Computed values

Formula & Space group & System & Functional & Result & lab value \\
\hline
rock-salt TlCl & Fm-3m & - & LDA & Poisson's ratio (Hill) 0.370 & TlCl (CsCl type, Pm-3m): Poisson's ratio 0.324 (298 K, Hill average from single-crystal constants, ultrasonic pulse) \\
AlAs (aluminum arsenide) & - & - & PBEsol & Poisson's ratio (Hill) 0.267; theoretical Vickers hardness (Hv, empirical model) 6.003 GPa; longitudinal sound speed in the polycrystalline material 5.809 km/s; vt (polycrystal) 3.275 km/s; Debye temperature from elastic constants 382.4 K & Poisson's ratio 0.27, Knoop hardness 5 GPa, longitudinal speed of sound 5.7 km/s (approximate, derived from GaAs/AlAs superlattice line frequencies with elastic model, along growth axis, Raman folded acoustic phonons), Debye temperature 417 K (cubic, 300 K) \\
CsCl-type CsI & - & - & PBEsol & Poisson's ratio (Hill) 0.244; longitudinal sound speed in the polycrystalline material 2.226 km/s; vt (polycrystal) 1.296 km/s; Debye temperature from elastic constants 119.7 K & Poisson's ratio 0.26 (CsCl type), longitudinal speed of sound 2.212 km/s (CsCl structure, polycrystal, derived from elastic constants and density, VRH average), transverse speed of sound 1.267 km/s (CsCl structure, polycrystal, derived from elastic constants and density, VRH average), Debye temperature 114 K (from elastic constants) \\
half-Heusler LiInSn & F-43m & - & PBEsol & Poisson's ratio (Hill) 0.255; longitudinal sound speed in the polycrystalline material 3.610 km/s; vt (polycrystal) 2.072 km/s; Debye temperature from elastic constants 234.8 K & - \\
GaSb (gallium antimonide) & - & at 1 GPa & PBEsol & Poisson's ratio (Hill) 0.262; longitudinal sound speed in the polycrystalline material 4.203 km/s; vt (polycrystal) 2.388 km/s; Debye temperature from elastic constants 260.3 K & GaSb (F-43m) at ambient pressure: longitudinal speed of sound 4.26 km/s (298 K), transverse speed of sound 2.52 km/s, Debye temperature 265 K (bulk value); GaSb (sphalerite, F-43m) at ambient pressure: Poisson's ratio 0.3 \\
CsCl-type LiAg & - & - & PBE & Poisson's ratio (Hill) 0.345 & - \\
rocksalt PbTe & Fm-3m & - & PBE & Poisson's ratio (Hill) 0.245; longitudinal sound speed in the polycrystalline material 3.028 km/s; vt (polycrystal) 1.760 km/s; Debye temperature from elastic constants 177.3 K & Poisson's ratio 0.256 (isotropic average of measured elastic constants), longitudinal speed of sound 2.91 km/s (300 K, ultrasonic pulse-echo), transverse speed of sound 1610 m/s (300 K, ultrasonic pulse-echo), Debye temperature 130 K (calorimetric, average over 20-260 K) \\
Cs2LiBiCl6 (cesium lithium bismuth chloride) & Fm-3m & - & PBEsol & Poisson's ratio (Hill) 0.281; longitudinal sound speed in the polycrystalline material 3.075 km/s; vt (polycrystal) 1.696 km/s; Debye temperature from elastic constants 183.5 K & - \\
GaAs (gallium arsenide) & - & - & PBEsol & Poisson's ratio (Hill) 0.243; longitudinal sound speed in the polycrystalline material 4.889 km/s; vt (polycrystal) 2.848 km/s; Debye temperature from elastic constants 332.3 K & Poisson's ratio 0.25, longitudinal speed of sound 5.24 km/s, transverse speed of sound 3.35 km/s (single crystal, 300 K, piezoelectrically active shear mode), Debye temperature 360 K (effective value at 300 K) \\
rock-salt RbI & Fm-3m & - & PBEsol & Poisson's ratio (Hill) 0.294; longitudinal sound speed in the polycrystalline material 2.229 km/s; vt (polycrystal) 1.204 km/s; Debye temperature from elastic constants 109.6 K & Poisson's ratio 0.31 (polycrystal, 298 K), longitudinal speed of sound 2.25 km/s (at 298 K), transverse speed of sound 1.2 km/s (at 298 K), Debye temperature 103 K (0 K) \\
ZnTe & F-43m & at 4.5 GPa & PBEsol & Poisson's ratio (Hill) 0.346; longitudinal sound speed in the polycrystalline material 4.077 km/s; vt (polycrystal) 1.980 km/s; Debye temperature from elastic constants 223.8 K & ZnTe (F-43m) at ambient pressure: Poisson's ratio 0.3 (isotropic average of measured elastic constants), longitudinal speed of sound 3.8 km/s (298 K); ZnTe (zincblende, F-43m) at ambient pressure: Debye temperature 223 K (from elastic constants, low-temperature limit) \\
Nb & - & - & PET-OMAD-S (machine-learned potential) & Poisson's ratio (Hill) 0.428; longitudinal sound speed in the polycrystalline material 4.486 km/s; vt (polycrystal) 1.589 km/s; Debye temperature from elastic constants 206.8 K & Poisson's ratio 0.397 (bcc, 298 K), longitudinal speed of sound 5.1 km/s (298 K), transverse speed of sound 2100 m/s (bcc), Debye temperature 276 K (calorimetric, limit T to 0 K) \\